[DFT-HSE06] NdNb2Al4 (space group I4/mmm): electronic density of states near the Fermi level (within about 0.2 eV) = 0.562 states/eV per atom, spin polarization P close to the Fermi level = -35.54 %, maximum local spin moment = 3.066 μB
[DFT-r2SCAN] Ga5N2P2Sb (space group No. 119) (remark: doubtful): electronic density of states near the Fermi level (within about 0.2 eV) = 0.130 states/eV per atom
[DFT-HSE06] TaO2 (space group No. 88), +3% shear strain between [110] and [001]: computed bandgap energy = 1.30 eV [measured: TaO2 (P42/mnm): band gap 0.3 eV (film, spectroscopic ellipsometry)]
[HSE06+D3(BJ)] 1T-SiTe2, -1.2% uniaxial strain along [1-100]: volume per atom = 25.2 Å³ per atom
[EAM (force field)] TiPtPb (space group F-43m): arithmetic mean of the Voigt and Reuss shear moduli = 10.89 GPa, Young's modulus (Voigt–Reuss–Hill average) = 31.57 GPa, C11 = 132.0 GPa, C12 = 89.50 GPa, C44 = 6.72 GPa, isotropic Poisson ratio (VRH) = 0.449
[DD-r²SCANH] In2CN2O2 (space group No. 194): computed bandgap energy = 3.99 eV
[GFN1-xTB (tight binding)] Ga3AlAs3Sb (space group No. 160), -1.2% biaxial strain in the (0001) plane: volume per atom = 24.2 Å³ per atom
[PET-OMat-S+D3(BJ) (machine-learned potential)] C14H12Cl6Si2 (space group No. 2), at 1 GPa: volume per atom = 12.3 Å³ per atom [measured: C14H12Cl6Si2 (P-1) at ambient pressure: volume 13.78 Å³/atom (293 K, diffraction)]
[DFT-r2SCAN] HgMoO4 (space group No. 13) (remark: doubtful: two programs disagree under PBEsol): median optical transition energy E_med = 5.159 eV
[DFT-PBEsol] IrCu4Ag4 (space group I4/mmm): lowest optical phonon frequency at Γ (imaginary shown as negative) = 75.23 cm-1
[DFT-PBEsol] K2Na2CuPdS4 (space group No. 8): electronic density of states near the Fermi level (within about 0.2 eV) = 0.255 states/eV per atom
[rev-vdW-DF2] CdClI (space group No. 11), +3.6% uniaxial strain along [001]: volume per atom = 31.9 Å³ per atom